Task: estimate the DFT-PBEsol result for rhombohedral MgTaN2 (space group R-3m).
Answer: mass density 9.421 g/cm^3, average nearest-neighbor distance ⟨d_NN⟩ 2.165 Å, cell parameter a 3.033 Å, c 15.49 Å and mean bond length between the Mg site and its 6 nearest neighbours 2.195 Å

Task: estimate the DFT (r2SCAN) result for monoclinic ordered Mg0.25Zn0.5Cd0.25S0.5Se0.5 (space group Pm).
Answer: mass density 4.353 g/cm^3, average nearest-neighbor distance ⟨d_NN⟩ 2.415 Å, cell parameter a 7.031 Å, unit cell dimension b 4.027 Å, c 7.031 Å and β (conventional cell) 110.2 °

Q: What does DFT-PBEsol give for trigonal CaYAu2Ge2 (space group P-3m1)?
A: The mass density is 8.845 g/cm^3, the average nearest-neighbor distance ⟨d_NN⟩ is 2.744 Å, the cell parameter a is 4.419 Å, the c is 7.419 Å and the mean bond length between the Au site and its 3 nearest neighbours is 2.553 Å.

Task: estimate the DFT (r2SCAN) result for monoclinic Cs3La3S3Te2Se (space group Cm).
Answer: mass density 4.671 g/cm^3, average nearest-neighbor distance ⟨d_NN⟩ 3.154 Å, cell parameter a 7.784 Å, unit cell dimension b 13.48 Å, c 8.833 Å and β (conventional cell) 107.1 °

Task: estimate the DFT (r2SCAN) result for tetragonal CuPdNi2Ge2 (space group P4mm).
Answer: mass density 8.951 g/cm^3, average nearest-neighbor distance ⟨d_NN⟩ 2.395 Å, cell parameter a 3.670 Å, c 5.958 Å and mean bond length between the Cu site and its 13 nearest neighbours 2.824 Å

Q: What does DFT (r2SCAN) give for tetragonal BeAgAuSiS4 (space group I-4)?
A: The mass density is 5.154 g/cm^3, the average nearest-neighbor distance ⟨d_NN⟩ is 2.226 Å, the cell parameter a is 5.573 Å, the c is 9.756 Å, the average distance from Ag to its 4 nearest neighbors is 2.553 Å and the average distance from Au to its 4 nearest neighbors is 2.521 Å.

Experiment gives NaNO2 (Imm2) a density of 2.17 g/cm³ and a = 3.665, b = 5.358, c = 5.67 Å (diffraction, on the paper's own axes).
Q: What does hybrid DFT (HSE06) give for ferroelectric sodium nitrite?
A: The mass density is 2.124 g/cm^3, the average nearest-neighbor distance ⟨d_NN⟩ is 1.560 Å, the cell parameter a is 3.587 Å, the unit cell dimension b is 5.406 Å, the c is 5.564 Å and the mean bond length between the Na site and its 7 nearest neighbours is 2.512 Å.

Measurements on unstrained Sr3SnO (perovskite type, Pm-3m) find a density of 4.78 g/cm³.
Q: What does DFT (r2SCAN) give for antiperovskite Sr3SnO (space group Pm-3m) (-2.4% biaxial strain in the (001) plane)?
A: The mass density is 5.021 g/cm^3, the average nearest-neighbor distance ⟨d_NN⟩ is 2.738 Å, the minimum first-shell coordination distance d_min of Sn is 3.552 Å, the maximum first-shell Sn–neighbour separation r_max is 3.619 Å and the ε_⊥ (normal to the (001) plane) is 1.243 %.

Q: What does DFT (r2SCAN) give for trigonal SrMgSbH (space group P3m1)?
A: The mass density is 4.113 g/cm^3, the average nearest-neighbor distance ⟨d_NN⟩ is 2.313 Å, the cell parameter a is 4.657 Å, the c is 5.045 Å and the average distance from the Mg site to its first coordination shell is 1.897 Å.

Q: What does DFT-PBEsol give for monoclinic LaMg2Zn2 (space group C2/m)?
A: The mass density is 4.619 g/cm^3, the average nearest-neighbor distance ⟨d_NN⟩ is 2.712 Å, the cell parameter a is 11.45 Å, the unit cell dimension b is 3.877 Å, the c is 5.306 Å and the β (conventional cell) is 103.7 °.

Task: estimate the DFT (r2SCAN) result for rhombohedral LiMgP (space group R-3m).
Answer: mass density 1.906 g/cm^3, average nearest-neighbor distance ⟨d_NN⟩ 2.564 Å, cell parameter a 4.249 Å, c 20.80 Å and mean bond length between the Mg site and its 4 nearest neighbours 2.583 Å

Task: estimate the DFT (r2SCAN) result for Mg3Y2Zr (space group P4/mmm).
Answer: mass density 3.694 g/cm^3, average nearest-neighbor distance ⟨d_NN⟩ 3.182 Å, cell parameter a 3.659 Å, c 11.48 Å and mean bond length between the Zr site and its 8 nearest neighbours 3.086 Å

Q: What does DFT (r2SCAN) give for cubic YAlF6 (space group Fm-3m) (-1.5% biaxial strain in the (001) plane)?
A: The mass density is 3.124 g/cm^3, the average nearest-neighbor distance ⟨d_NN⟩ is 1.832 Å, the minimum first-shell coordination distance d_min of Al is 1.779 Å, the maximum first-shell Al–neighbour separation r_max is 1.812 Å and the ε_⊥ (normal to the (001) plane) is 0.287 %.

Task: estimate the r2SCAN+D3(BJ) result for monoclinic Lu3ScC2Cl4 (space group Pm).
Answer: mass density 6.255 g/cm^3, average nearest-neighbor distance ⟨d_NN⟩ 2.495 Å, cell parameter a 6.132 Å, unit cell dimension b 3.542 Å, c 9.220 Å and β (conventional cell) 102.8 °

As measured, Ti2AlC (211 MAX phase, P63/mmc) has a density of 4.1 g/cm³.
Q: What does DFT (r2SCAN) give for rhombohedral Ti2AlC (space group R3m)?
A: The mass density is 4.035 g/cm^3, the average nearest-neighbor distance ⟨d_NN⟩ is 2.297 Å, the cell parameter a is 3.049 Å, the c is 20.66 Å and the mean bond length between the Ti site and its 3 nearest neighbours is 2.101 Å.

Task: estimate the r2SCAN+rVV10 result for rhombohedral GeBi2SeTe3 (space group R3m).
Answer: mass density 7.233 g/cm^3, average nearest-neighbor distance ⟨d_NN⟩ 2.958 Å, cell parameter a 4.265 Å, c 41.65 Å and mean bond length between the Bi site and its 6 nearest neighbours 3.099 Å

Q: What does DFT (r2SCAN) give for tetragonal ordered Zr0.5Hf0.5GeSb (space group P4mm)?
A: The mass density is 8.700 g/cm^3, the average nearest-neighbor distance ⟨d_NN⟩ is 2.842 Å, the cell parameter a is 3.812 Å, the c is 8.648 Å and the mean bond length between the Hf site and its 9 nearest neighbours is 2.930 Å.

Q: What does DFT (r2SCAN) give for orthorhombic LaZnInGa2 (space group Imm2)?
A: The mass density is 7.086 g/cm^3, the average nearest-neighbor distance ⟨d_NN⟩ is 2.695 Å, the cell parameter a is 4.423 Å, the unit cell dimension b is 4.467 Å, the c is 10.88 Å and the mean bond length between the Zn site and its 5 nearest neighbours is 2.602 Å.

Q: What does DFT (r2SCAN) give for monoclinic lutetium stannate (space group C2/m)?
A: The mass density is 6.820 g/cm^3, the average nearest-neighbor distance ⟨d_NN⟩ is 1.992 Å, the cell parameter a is 6.743 Å, the unit cell dimension b is 9.495 Å, the c is 5.424 Å and the β (conventional cell) is 101.3 °.

Task: estimate the DFT (r2SCAN) result for orthorhombic Hf3Au6Zn2Ga (space group Immm).
Answer: mass density 15.10 g/cm^3, average nearest-neighbor distance ⟨d_NN⟩ 2.819 Å, cell parameter a 4.589 Å, unit cell dimension b 6.675 Å, c 13.78 Å and mean bond length between the Au site and its 8 nearest neighbours 2.838 Å

Task: estimate the DFT (r2SCAN) result for rhombohedral LaHfN2 (space group R-3m).
Answer: mass density 10.02 g/cm^3, average nearest-neighbor distance ⟨d_NN⟩ 2.353 Å, cell parameter a 3.340 Å, c 17.77 Å and mean bond length between the La site and its 6 nearest neighbours 2.624 Å

Q: What does DFT (r2SCAN) give for trigonal Sb3AlN3P (space group P3m1) (remark: doubtful: two programs disagree under PBEsol)?
A: The mass density is 4.607 g/cm^3, the average nearest-neighbor distance ⟨d_NN⟩ is 2.163 Å, the cell parameter a is 3.332 Å and the c is 17.44 Å.

Task: estimate the DFT (r2SCAN) result for tetragonal Ti4NbV3Si4 (space group I-42m).
Answer: mass density 5.103 g/cm^3, average nearest-neighbor distance ⟨d_NN⟩ 2.555 Å, cell parameter a 5.052 Å, c 14.01 Å and mean bond length between the Ti site and its 5 nearest neighbours 2.613 Å

Task: estimate the DFT (r2SCAN) result for orthorhombic Ta2MoSi (space group Ama2).
Answer: mass density 12.73 g/cm^3, average nearest-neighbor distance ⟨d_NN⟩ 2.579 Å, cell parameter a 5.047 Å, unit cell dimension b 7.095 Å, c 7.080 Å and mean bond length between the Ta site and its 14 nearest neighbours 2.918 Å

Task: estimate the DFT-PBEsol result for tetragonal BaAg2GaGe (space group I-4m2).
Answer: mass density 7.176 g/cm^3, average nearest-neighbor distance ⟨d_NN⟩ 2.824 Å, cell parameter a 4.601 Å, c 10.83 Å and mean bond length between the Ag site and its 5 nearest neighbours 2.677 Å

Q: What does DFT (r2SCAN) give for In3GaAl3As7 (space group R3m)?
A: The mass density is 4.802 g/cm^3, the average nearest-neighbor distance ⟨d_NN⟩ is 2.501 Å, the cell parameter a is 4.140 Å, the c is 71.25 Å and the mean bond length between the As site and its 4 nearest neighbours is 2.540 Å.

Q: What does DFT (r2SCAN) give for monoclinic La5LuBi2O6 (space group Cm)?
A: The mass density is 7.510 g/cm^3, the average nearest-neighbor distance ⟨d_NN⟩ is 2.466 Å, the cell parameter a is 13.84 Å, the unit cell dimension b is 4.134 Å, the c is 12.29 Å and the β (conventional cell) is 119.5 °.

Q: What does DFT-PBEsol give for orthorhombic Hf2N2Te (space group Immm)?
A: The mass density is 9.008 g/cm^3, the average nearest-neighbor distance ⟨d_NN⟩ is 2.293 Å, the cell parameter a is 3.681 Å, the unit cell dimension b is 4.101 Å, the c is 12.52 Å and the mean bond length between the Te site and its 4 nearest neighbours is 2.948 Å.

Task: estimate the DFT-PBEsol result for cubic ordered Hf0.75Zr0.25C (space group Pm-3m).
Answer: mass density 11.35 g/cm^3, average nearest-neighbor distance ⟨d_NN⟩ 2.311 Å, cell parameter a 4.621 Å, average distance from Zr to its 6 nearest neighbors 2.311 Å and average distance from Hf to its 6 nearest neighbors 2.311 Å

Q: What does DFT (r2SCAN) give for orthorhombic TaTiMn (space group Imma)?
A: The mass density is 10.57 g/cm^3, the average nearest-neighbor distance ⟨d_NN⟩ is 2.595 Å, the cell parameter a is 4.946 Å, the unit cell dimension b is 5.242 Å, the c is 6.878 Å and the mean bond length between the Ti site and its 6 nearest neighbours is 2.534 Å.

Task: estimate the DFT-PBEsol result for Ag4Cu (space group Fmmm).
Answer: mass density 10.53 g/cm^3, average nearest-neighbor distance ⟨d_NN⟩ 2.734 Å and average distance from Cu to its 12 nearest neighbors 2.722 Å

Q: What does hybrid DFT (HSE06) give for Al4Ga4P3As4Sb (space group Pm)?
A: The mass density is 4.123 g/cm^3, the average nearest-neighbor distance ⟨d_NN⟩ is 2.415 Å, the cell parameter a is 6.935 Å, the unit cell dimension b is 4.002 Å, the c is 13.28 Å and the β (conventional cell) is 100.1 °.